{"compound": "TaNbSi4", "space_group": "P2", "system": "+3.38% shear strain between [001] and [100]", "method": "DFT-PBEsol", "calculated E_g [eV]": 0.0}
{"compound": "ordered Zr0.5Hf0.5O2", "space_group": "#166", "method": "GW (G₀W₀@PBE)", "calculated E_g [eV]": 5.0}
{"compound": "CoPtSi4", "space_group": "P4/mmm", "system": "on the lattice of CoNiSi4", "method": "DFT (LDA)", "calculated E_g [eV]": 0.0}
{"compound": "NaKH2S2", "space_group": "#6", "system": "(001) in-plane biaxial strain of -1%", "method": "HSE06@PBE", "calculated E_g [eV]": 3.9}
{"compound": "MnCaO3", "space_group": "#194", "method": "PW91", "remark": "not the ground state", "calculated E_g [eV]": 0.2, "lab value": "MnCaO3 (Pnma): band gap = 1.55 eV (onset of optical conductivity)"}
{"compound": "V3Si", "space_group": "#225", "method": "DFT-PBE", "calculated E_g [eV]": 0.0, "lab value": "V3Si (phase not stated): band gap = 0 eV (a metal, no gap)"}
{"compound": "Ga4P3As", "space_group": "Amm2", "system": "at 1.5 GPa", "method": "RPBE", "calculated E_g [eV]": 1.5, "lab value": "GaP0.75As0.25 (alloy, F-43m): band gap = 2.12 eV (300 K, indirect, single-crystal epitaxial film, optical measurement)"}
{"compound": "AlCl3", "space_group": "#12", "system": "under uniaxial strain of +1% in the [010] direction", "method": "PBE0", "calculated E_g [eV]": 7.3}
{"compound": "BaTiTe2H2", "space_group": "Pmm2", "system": "+0.75% biaxial strain in the (100) plane", "method": "revPBE", "calculated E_g [eV]": 0.3}
{"compound": "ordered CdSe0.5Te0.5", "space_group": "#115", "method": "SCAN", "calculated E_g [eV]": 0.8}
{"compound": "Sn2HfSiO8", "space_group": "#47", "system": "(001) in-plane biaxial strain of -2%", "method": "HSE06@PBE", "calculated E_g [eV]": 3.9}
{"compound": "In3GaP4", "space_group": "Amm2", "method": "DFT-PBEsol", "calculated E_g [eV]": 0.5, "lab value": "In0.75Ga0.25P (P63mc): band gap = 1.6 eV (nanostructure, 10 K, photoluminescence assigned to band-to-band emission)"}